With r2SCAN, we obtain for Bi12SiO20 (I23) a computed electronic band gap of 2.9 eV. As measured, it has a band gap of 3.16 eV (powder, diffuse reflectance UV-vis absorption edge).
Calculations on NbSe3 (P2_1/m) with rev-vdW-DF2 yield a shear modulus (isotropic average) of 25.6 GPa, an isotropic Young's modulus of 64.7 GPa, a polycrystalline Poisson's ratio ν of 0.262, an elastic constant C11 of 55.4 GPa, an elastic constant C12 of 19.0 GPa and an elastic constant C13 of 28.4 GPa. As measured, it has a Young's modulus of 250 GPa (298 K, along chain axis, vibrating reed).
With MS2, we obtain for α-CsCl (Pm-3m) a zone-center TO phonon frequency of 89.0 cm⁻¹. As measured, CsCl (Pm-3m) has a zone-centre TO phonon of 2.95 THz, or 98.4 cm⁻¹ (infrared absorption).
With HSE06+D3, we obtain for monoclinic Ga2O3 a shear modulus (isotropic average) of 81.6 GPa, an isotropic Young's modulus of 214 GPa, a polycrystalline Poisson's ratio ν of 0.310, an elastic constant C11 of 249 GPa, an elastic constant C12 of 128 GPa and an elastic constant C13 of 144 GPa. In the lab, it shows a shear modulus of 88 GPa (β, 298 K, Voigt average of measured single-crystal stiffnesses), a Young's modulus of 261 GPa (β, single crystal, thin suspended crystal, nanomechanical resonator) and a Poisson's ratio of 0.31 (single crystal, resonant ultrasound spectroscopy).
With BEEF-vdW, we obtain for Th7Rh3 (P63mc) a cell parameter a of 10.079 Å and a lattice parameter c of 6.328 Å. As measured, Th7Rh3 (P63mc) has a = 10.031, c = 6.287 Å (D102).
Calculations on Zn3In2S6 (P3m1) with HSE06 yield a computed direct band gap of 0.79 eV. When it is measured, the band gap is 2.8 eV (optical absorption).
With SCAN, we obtain for α-Cr a spin contribution to the Cr magnetic moment of 2.30 μB. When Cr (Im-3m) is measured, the ordered moment is 0.59 μB (bcc, for Cr, antiferromagnetic, bulk).
Calculations on CaZn2 (Imma) with r2SCANh yield a shear modulus (isotropic average) of 27.8 GPa, an isotropic Young's modulus of 70.0 GPa, a polycrystalline Poisson's ratio ν of 0.261, an elastic constant C11 of 119 GPa, an elastic constant C12 of 12.5 GPa and an elastic constant C13 of 33.1 GPa.
Calculations on Fe2BP3O12 (P6_3/m) with PBE0 yield a computed electronic band gap of 4.9 eV.
Calculations on anti-ReO3 Cu3N with rVV10 yield an E_form of 0.3 eV/atom. Measurements on it find a formation enthalpy of 75 kJ/mol (298 K).
Calculations on Mg3Al2Si3O12 garnet (r2SCAN-optimized structure) with G0W0@r2SCAN yield a computed direct band gap of 8.70 eV. When it is measured, the band gap is 8.7 eV (pyrope, 300 K, normal-incidence specular reflectance).
Calculations on OsGe2 (C2/m) with r2SCAN yield a cell parameter a of 9.011 Å, a lattice constant b of 3.118 Å and a lattice parameter c of 7.719 Å.
With AM05, we obtain for cubic Laves phase LaIr2 an E_form of -0.7 eV/atom.
Calculations on weissbergite (TlSbS2) with PBEsol (remark: of the electrons alone, at long wavelengths) yield a refractive index (RI) of 3.49 and an optical birefringence of 0.625.
Calculations on NiAs-type PtSn (P6_3/mmc) with PBEsol yield a cell parameter a of 4.123 Å and a lattice parameter c of 5.438 Å. When it is measured, a = 4.111, c = 5.446 Å (niggliite).
Calculations on Ag2In2GeSe6 (Cc) with AM05 yield an E_form of -0.3 eV/atom.
Calculations on RuIn3 (P4_2/mnm) with revTPSS yield an E_form of -0.1 eV/atom.
With vdW-DF2, we obtain for YNiC2 (Amm2) a longitudinal wave velocity vl of 6.55 km/s, a transverse sound velocity of 3.76 km/s and a Debye temperature of 524 K. Measurements on YNiC2 (Cm) find a Debye temperature of 620 K (polycrystal, calorimetric, relaxation calorimetry).
With rev-vdW-DF2, we obtain for cubic Laves phase ZrMo2 an E_form of -0.1 eV/atom. Measurements on ZrMo2 (Fd-3m) find a formation enthalpy of -17.4 kJ/mol (powder, high-temperature direct synthesis calorimetry).
Calculations on beta-KBiSe2 (structure from r2SCAN with the rVV10 vdW correction) with an optimally tuned hybrid with spin-orbit coupling yield a computed direct band gap of 1.62 eV. Experimentally, KBiSe2 (alloy, Fm-3m) has a band gap of 0.84 eV (diffuse reflectance).
With PBEsol, we obtain for Ba(N3)2 (P2_1/m) a cell volume per atom of 16 A^3/atom.
Calculations on Ag5IO6 (R-3c) with revTPSS yield a cell volume per atom of 13 A^3/atom. Experimentally, it has a volume of 13.63 Å³/atom (diffraction).
Calculations on double perovskite Cs2NaFeCl6 (Fm-3m) with HSE06+D3 yield a NAC-corrected ω_max at Γ of 310 cm⁻¹.
Calculations on zinc blende AlAs with MS2 yield a shear modulus (isotropic average) of 45.3 GPa, an isotropic Young's modulus of 114 GPa, a polycrystalline Poisson's ratio ν of 0.255, an elastic constant C11 of 119 GPa, an elastic constant C12 of 56.8 GPa and an elastic constant C13 of 56.8 GPa. When AlAs (F-43m) is measured, the shear modulus is 42.4 GPa, the Young's modulus is 116 GPa, the Poisson's ratio is 0.27, the C11 is 119.3 GPa (zinc blende, 300 K) and the C12 is 57.2 GPa (zinc blende, 300 K).
With optB86b-vdW, we obtain for HfRh (Pm-3m) a magnetization M of 0.0 μB/atom.
Calculations on huntite-type GdFe3(BO3)4 with PBE yield a cell parameter a of 9.638 Å and a lattice parameter c of 7.692 Å. In experiments on it, a = 9.52, c = 7.544 Å (trigonal huntite type, single crystal, 293 K, hexagonal setting, single-crystal X-ray diffraction).
With LAK, we obtain for CeRhIn5 (P4/mmm) a shear modulus (isotropic average) of 38.8 GPa, an isotropic Young's modulus of 96.0 GPa, a polycrystalline Poisson's ratio ν of 0.238, an elastic constant C11 of 116 GPa, an elastic constant C12 of 27.0 GPa and an elastic constant C13 of 36.7 GPa. In the lab, it shows a C11 of 146.7 GPa (tetragonal HoCoGa5 type, single crystal, 300 K, resonant ultrasound spectroscopy), a C12 of 45.8 GPa (tetragonal HoCoGa5 type, single crystal, 300 K, resonant ultrasound spectroscopy) and a C13 of 54 GPa (tetragonal HoCoGa5 type, single crystal, 300 K, resonant ultrasound spectroscopy).
With BEEF-vdW, we obtain for NaInSe2 (R-3m) a cell parameter a of 4.062 Å and a lattice parameter c of 21.125 Å. Experiment gives it a = 3.972, c = 20.89 Å (CsCl2I type).
With vdW-DF3-opt2, we obtain for Ba4Ga4SnSe12 (P-421c) a cell volume per atom of 29 A^3/atom. In the lab, it shows a volume of 28.69 Å³/atom (153 K, diffraction).
With r2SCAN+D3, we obtain for Bi2Ge3O9 (P6_3/m) an E_form of -1.7 eV/atom.
Calculations on C15 HfCo2 with r2SCAN yield a binding energy per atom relative to free atoms of 5.56 eV/atom.
With rev-vdW-DF2, we obtain for Ti2Ga (P6_3/mmc) a cell volume per atom of 16 A^3/atom. Experimentally, Ti2Ga (P63/mmc) has a volume of 16.15 Å³/atom (diffraction).